crystal  symmetry  case  lab value  functional  result
Na2CaOF2  P4/mmm  +0.5% biaxial strain in the (001) plane  -  PBEsol  cell volume per atom 16.5 A^3/atom
TaTe2  -  sheet  -  r2SCAN  E_vac − E_F 4.48 eV
ordered Mg0.5Zn0.5O  I-42d  +0.5% biaxial strain in the (100) plane  -  PBE+D3  cell volume per atom 12.2 A^3/atom
2H-tungsten diselenide  -  -  WSe2 (2H, P63/mmc): C33 = 52.1 GPa (few layers, 300 K, Raman spectroscopy with linear chain analysis), C44 = 18.6 GPa (few layers, 300 K, Raman spectroscopy with linear chain analysis)  GFN1-xTB (tight binding)  elastic modulus C33 77.40 GPa; elastic modulus C44 17.52 GPa; Voigt-Reuss-Hill Poisson ratio ν_VRH 0.207